Simulation summary

With MACE-MPA-0+D3(BJ) (machine-learned potential), we obtain for trigonal ZnIn2GeO6 (P-3m1) a V/N of 13.2 Å^3/atom.

Calculations on trigonal In4Al2As3Sb3 (P3m1) with MACE-MPA-0 (machine-learned potential) yield an incompressibility of 48 GPa.

Calculations on monoclinic copper germanium sulfide (Cc) (-0.75% biaxial strain in the (001) plane) with hybrid DFT (HSE06) yield a calculated VBM–CBM gap of 1.36 eV. Experimentally, unstrained Cu2GeS3 (Cc) has a band gap of 1.65 eV (powder, 295 K, quantum-efficiency edge).

Calculations on tetragonal Al2BP2As (I-4m2) (-2.4% biaxial strain in the (001) plane) with PET-OMat-S (machine-learned potential) yield a V/N of 17.8 Å^3/atom.

Calculations on monoclinic In4NP2As (Cm) with GFN1-xTB (tight binding) yield an elastic Debye temperature θD of 234.3 K.

With hybrid DFT (HSE06), we obtain for thortveitite-type scandium pyrogermanate (C2/m) (-1.5% biaxial strain in the (100) plane) a calculated lowest direct bandgap of 6.423 eV, a strain energy of 3.726 meV per atom and an average of the two in-plane principal stresses (tension taken as positive) of -3.196 GPa.

Calculations on CdZnS2 (P3m1) (-1% biaxial strain in the (0001) plane) with Stillinger-Weber (force field) yield a V/N of 21.9 Å^3/atom.

With GW (G0W0@HSE06), we obtain for monoclinic Cu3PSSe3 (Cm) a calculated lowest direct bandgap of 1.198 eV.

With DFT (r2SCAN), we obtain for orthorhombic lanthanum trialuminide (LaAl3) (Pmmn) an electron-phonon coupling strength λ of 0.366 and an electronic mean free path ℓ at room temperature of 8.883 nm.

With DFT (r2SCAN), we obtain for orthorhombic Cu2GeSSe2 (Cmc2_1) (+1.2% biaxial strain in the (010) plane) (remark: without LO-TO splitting) a maximum zone-center phonon frequency (no LO-TO splitting) of 318 1/cm.

With vdW-DF-cx, we obtain for Li2CrOBr5 (Cm) (remark: doubtful: it includes the strain energy of another functional's geometry) a ΔEf of -1.35 eV per atom.

Calculations on tetragonal aluminum arsenate (AlAsO4) (I4_1/amd) with DFT (r2SCAN) yield a theoretical density of 4.682 g/cm^3, a mean nearest-neighbor separation of 1.716 Å, a lattice parameter a of 6.156 Å, a c-axis length of 6.212 Å and a mean separation ⟨d⟩ between aluminum and its 4 closest neighbors of 1.882 Å. In experiments on AlAsO4 (trigonal, P3121), the density is 3.25 g/cm³ (298 K).

Calculations on orthorhombic PbHg4S5 (lead mercury sulfide) (Imm2) with evGW0@r2SCAN yield a calculated lowest direct bandgap of 1.531 eV.

With M11-L, we obtain for trigonal HgZn2Te3 (mercury zinc telluride) (P3m1) a hole effective mass (harmonic mean over directions) of 0.336 m₀.

With SOGGA, we obtain for orthorhombic intermetallic ZrRhPdAu (Pmmm) (remark: without LO-TO splitting) a maximum zone-center phonon frequency (no LO-TO splitting) of 204 1/cm.

Calculations on monoclinic Y2C3N6 (C2/m) (-4.5% biaxial strain in the (001) plane, other dimensions held) with GLLB-SC yield a calculated VBM–CBM gap of 4.71 eV.

Calculations on monoclinic GeSiS2Se2 (C2) with DFT (PBEsol) yield a V/N of 24.4 Å^3/atom.

Calculations on fluorite-type CoSi2 (Fm-3m) (-1% biaxial strain in the (001) plane) with DFT (LDA) yield a V/N of 12.2 Å^3/atom. Experimentally, unstrained CoSi2 (Fm-3m) has a volume of 12.87 Å³/atom (diffraction).

With BLYP, we obtain for α-Ga2O3 (R-3c) (-1.2% biaxial strain in the (10-10) plane) a strain energy of 2.738 meV per atom and an average of the two in-plane principal stresses (tension taken as positive) of -3.663 GPa.

Calculations on cubic BeZn3Te4 (beryllium zinc telluride) (P-43m) (+3% biaxial strain in the (001) plane) with BLYP+D3(BJ)-ATM yield a frequency of the lowest Γ-point optical mode (negative values denote imaginary frequencies) of 53.19 1/cm, an average high-frequency dielectric constant of 8.500 and an orientationally averaged refractive index in the long-wavelength limit of 2.915.

Calculations on orthorhombic Ca4Ir2Pt2C3N (Fmmm) with optB86b-vdW yield a density of electronic states g(E) within roughly 0.4 eV on either side of the Fermi level of 0.405 states/eV per atom.

With hybrid DFT (HSE06), we obtain for orthorhombic Cu2HgGeS2Te2 (Fmm2) (+1.6% biaxial strain in the (010) plane, other dimensions held) (remark: doubtful) a calculated VBM–CBM gap of 0.59 eV.

With DFT (r2SCAN), we obtain for orthorhombic BaHgSe2 (barium mercury selenide) (Amm2) (remark: without LO-TO splitting) a maximum zone-center phonon frequency (no LO-TO splitting) of 236 1/cm.

With DFT (PBEsol), we obtain for tetragonal intermetallic HfVW (P4/nmm) (remark: without LO-TO splitting) a maximum zone-center phonon frequency (no LO-TO splitting) of 272 1/cm.